RPA@r2SCAN gives Ti2ON [P4/mmm] a ΔHf of -2.1 eV/atom. EAM (force field) gives PtAlMo6 [Pm-3] (1 + 1 superlattice) a GH of 103.4 GPa, a polycrystalline Young's modulus (Hill) of 269.9 GPa, a highest Γ-point phonon frequency of the simulation cell of 332.5 cm-1, a Poisson's ratio (Voigt–Reuss–Hill average) of 0.305, an aggregate compressional wave velocity VP of 6.014 km s⁻¹ and a speed of sound (shear waves, polycrystal) of 3.183 km s⁻¹. HSE06 gives Cu6InSn [P4/mmm] (1 + 1 superlattice) a DOS within ~0.4 eV of EF of 0.225 states/eV per atom. rev-vdW-DF2 predicts that ZrSeTe [P-3m1] has a cell volume per atom of 28 Å3/atom. r2SCAN predicts that GaAlIn2Zr4 [Cmmm] (1 + 1 superlattice) has an average distance from Ga to its 12 nearest neighbors of 3.072 Å. PET-OMat-S (machine-learned potential) gives GaCo2BaAs [Cmme] (2 + 2 superlattice) a bulk modulus of 60 GPa. PET-OMAD-S (machine-learned potential) predicts that SnInAu2Ag4 [P3m1] (2 + 2 superlattice) has a cell volume per atom of 18 Å3/atom. r2SCAN predicts that W2Pd4CdAu [R-3m] (1 + 1 superlattice) has a crystallographic density Dx of 14.42 g cm⁻³, a mean NN distance of 2.755 Å, a lattice parameter a of 2.825 Å, a c-axis lattice parameter of 55.15 Å, an average distance from Au to its 12 nearest neighbors of 2.865 Å and an average distance from Cd to its 12 nearest neighbors of 2.857 Å. HSE06 gives Sr2Li2BiSbTe6 [P-1] (2 + 2 superlattice) an average distance from Sb to its 6 nearest neighbors of 3.080 Å. PBEsol+SOC gives TlInNd2 [P4/mmm] a DOS within ~0.4 eV of EF of 3.213 states/eV per atom, a largest local spin magnetic moment μ_spin of 3.220 μ_B and a maximum absolute m_orb over all atomic sites of 2.297 μ_B. GFN1-xTB (tight binding) predicts that WZrSe4 [R3m] (1 + 1 superlattice) (remark: doubtful: it relaxed to a cell whose proportions differ from the given one's by over 8%) has a DOS within ~0.4 eV of EF of 0.472 states/eV per atom, a GH of 20.09 GPa, a polycrystalline Young's modulus (Hill) of 53.20 GPa, a C11 of 129.6 GPa, a C12 of 45.37 GPa and a C13 of 16.63 GPa. PBEsol gives W3Ta [Immm] a DOS within ~0.4 eV of EF of 0.399 states/eV per atom. optPBE-vdW gives Al2Co2Ti [R3m] (remark: doubtful: it includes the strain energy of another functional's geometry) a ΔHf of -0.2 eV/atom. rev-vdW-DF2 gives CdZnSn2Te4 [P3m1] (1 + 1 superlattice) a cell volume per atom of 35 Å3/atom. r2SCAN predicts that CoNbSi [Pnma] has a DOS within ~0.4 eV of EF of 0.461 states/eV per atom. PBEsol predicts that ZnSe (zinc selenide) has a cell volume per atom of 22 Å3/atom. In experiments on it, the volume is 22.76 Å³/atom (diffraction).